First-principles data

formula, symmetry, system, functional, remark, calculated band gap [eV], expt.
cubic strontium titanate, -, (001) in-plane biaxial strain of +1.6%, GW (G0W0@PBE), -, 3.07, unstrained SrTiO3 (Pm-3m): band gap 3.2 eV (bulk)
brookite (titanium dioxide), -, (001) in-plane biaxial strain of -0.5%, LAK, -, 2.95, "unstrained TiO2 (brookite, Pbca): band gap 3.0 eV"
Al3P2As, No. 156, "(0001) biaxial strain, ε_∥ = -2.4%, ε_⊥ = 0", GW (G0W0@LDA), -, 1.61, -
ordered Hg3P0.5As0.5, No. 187, -, r²SCAN, -, 0.00, -
niobium iron antimonide half-Heusler, -, -, PBE+U, -, 0.54, "band gap 0.51 eV (at an unstated temperature, from high-temperature transport measurements)"
Mn3Co3GaGe, No. 99, +2% uniaxial deformation along [001], PBE, -, 0.00, -
Nb2WCrN4, No. 38, (001) in-plane biaxial strain of -1%, PBEsol, -, 0.00, -
TaSbO5, No. 107, -, HSE06@PBE, -, 3.81, -
hexagonal chromium disilicide, -, -, HSE06, -, 1.40, "band gap 0.35 eV (C40, single crystal)"
Zn4S3O, No. 8, (010) in-plane biaxial strain of +2.4%, GW (G0W0@PBE), -, 1.51, -
K2NiAs2, No. 63, (100) in-plane biaxial strain of +1.2%, LDA, doubtful: the gap is so narrow that the bands may be crossed or inverted, 0.14, -
Si4GeC3, No. 215, -1% uniaxial deformation along [111], LDA, -, 0.00, -
barium chloride, No. 62, -, HSE06, -, 6.27, -
B2 ScRh, -, -, r²SCAN, -, 0.00, "band gap 0 eV (CsCl type, a metal, no gap)"
TiCo2Ni, P4/mmm, -, LAK, doubtful, 0.00, -
Mg2HgZnSe4, No. 8, -, PBE0@PBE, -, 2.62, -
ordered Sn0.25Si0.25Ge0.5, No. 6, "Pm-ordered, unlike-pair fraction 56%", optB86b-vdW, -, 0.00, -
ZrPbS4, No. 156, -, PBE0@PBE, -, 1.51, -
3R-molybdenum disulfide, No. 160, -, HSE06@PBE, -, 1.26, -
AsSbSeTe2, No. 160, -, HSE06@PBE, "doubtful: the step to a band edge, which was taken from another method's bands, may not hold here", 0.25, -
otavite (CdCO3), R-3c, -, GLLB-SC, -, 4.94, -
Sr2TiZrO6, No. 123, -, HSE06, -, 3.84, -
WHfTe4, -, "2D sheet, biaxially strained in plane by +1.5%", HSEsol, -, 0.00, -
Fe2GaSb, Pmn21, -, vdW-DF-cx, -, 0.00, -
Cs2SnPbCl6, No. 123, (001) in-plane biaxial strain of +1%, HSE06, -, 1.78, -
InAlAsSb, Pm, +0.75% uniaxial strain along [100], PBEsol, -, 0.00, -
Ge3As4, No. 220, "(001) biaxial strain, ε_∥ = +1.6%, ε_⊥ = 0", HSEsol, -, 0.28, -
BaTi2SnO6, No. 225, -, PBEsol, -, 1.42, -
MgCdGa4O8, No. 216, -, HSE06, -, 4.00, -
CuCoSeTe, -, 2D sheet, revPBE, -, 0.00, -
WMoO6, Pmm2, -, LDA, -, 0.00, -
ordered Mg0.5Cd0.5F2, No. 65, (001) in-plane biaxial strain of +1%, PBE+D3, -, 4.21, -